DFT results

When unstrained HfS2 (P-3m1) is measured, the highest zone-centre phonon is 338 cm⁻¹ (Raman at room temperature). PBE+D3(BJ) gives 1T-HfS2 in P-3m1 (+1.5% shear strain between [1-100] and [0001]) (remark: without LO-TO splitting) a maximum zone-center phonon frequency (no LO-TO splitting) of 333 1/cm. rev-vdW-DF2 predicts that GeSSe in P3m1 (remark: without LO-TO splitting) has a maximum zone-center phonon frequency (no LO-TO splitting) of 336 1/cm. revPBE+D3(BJ) predicts that Hg₂SeS in P4̄m2 (-3.6% biaxial strain in the (100) plane) (remark: without LO-TO splitting) has a maximum zone-center phonon frequency (no LO-TO splitting) of 255 1/cm. PBE+D3(BJ) gives GaAlAs₂ in P3m1 (remark: without LO-TO splitting) a maximum zone-center phonon frequency (no LO-TO splitting) of 363 1/cm. PET-OMAD-S (machine-learned potential) predicts that TaNbN₂ in Pm (remark: without LO-TO splitting) has a maximum zone-center phonon frequency (no LO-TO splitting) of 573 1/cm. DFT (LDA) gives Zr3GeO8 in P4/mmm (remark: without LO-TO splitting) a maximum zone-center phonon frequency (no LO-TO splitting) of 693 1/cm. MEAM (force field) predicts that Co₂Fe₂Ni in I4mm (remark: without LO-TO splitting) has a maximum zone-center phonon frequency (no LO-TO splitting) of 276 1/cm. DFT (LDA) predicts that a sheet of GaSbSe2Te (+4.5% biaxial strain in its plane) (remark: without LO-TO splitting) has a maximum zone-center phonon frequency (no LO-TO splitting) of 197 1/cm. DFT-PBE predicts that HgZnSSe in R3m (remark: without LO-TO splitting) has a maximum zone-center phonon frequency (no LO-TO splitting) of 276 1/cm. PET-OMat-S+D3(BJ) (machine-learned potential) predicts that AlInN₂ in P4̄m2 (remark: without LO-TO splitting) has a maximum zone-center phonon frequency (no LO-TO splitting) of 630 1/cm. SevenNet-0 (machine-learned potential) predicts that a 2D sheet of CdI₂ (cadmium(II) iodide) (-3% biaxial strain in its plane) (remark: without LO-TO splitting) has a maximum zone-center phonon frequency (no LO-TO splitting) of 127 1/cm. DFT-r2SCAN predicts that CdZnTe₂ in P4̄m2 (-2.4% biaxial strain in the (110) plane) (remark: without LO-TO splitting) has a maximum zone-center phonon frequency (no LO-TO splitting) of 172 1/cm.